First-principles data

Within DFT (PBEsol), B6PN5 (P31m) is found to have a lattice parameter a of 4.614 Å and a unit cell dimension c of 4.411 Å. Within HSE06 hybrid DFT, Sb on the Se site (Sb_Se) in β-GaSe (sublattice concentration 1/16) (remark: doubtful) is found to have a net spin magnetic moment per cell of 0.500 μB and a maximum local spin moment of 0.143 μB. In the lab, InSe (layered, R3m) shows an electron affinity of 4.45 eV (few layers). Within DFT-LDA, a freestanding sheet of rhombohedral InSe (3L) is found to have an EA of 5.12 eV. Si on the Ga site (Si_Ga) in beta-GaN (sublattice concentration 1/16) was studied in DFT (PBEsol), where its substitution energy equals 0.03 eV. The (010) surface of W3GeSi5 (Imm2) (4.9 Å film) was studied in DFT (PBE), where its avg. NN distance rNN equals 2.492 Å, its geometric slab thickness excluding atomic radii equals 3.442 Å and its minimum interatomic distance equals 2.412 Å. Within SevenNet-l3i5 (machine-learned potential), a neutral N-on-C antisite (N_C) in Hf2Zr2CN3 (P-3m1) (32-atom supercell, elemental reference states) is found to have a formation energy of -1.93 eV. Within DFT (PBE), Nb on the W site (Nb_W) (6-fold site) in W2Ti2C3Si (P-3m1) (25% Nb-doped) is found to have a density of states N(E) averaged over approximately EF ± 0.4 eV of 0.374 states/eV per atom. Within DFT (PBE), HfZrSiGeO8 (I-4) is found to have an atomic volume of 10.3 A^3/atom.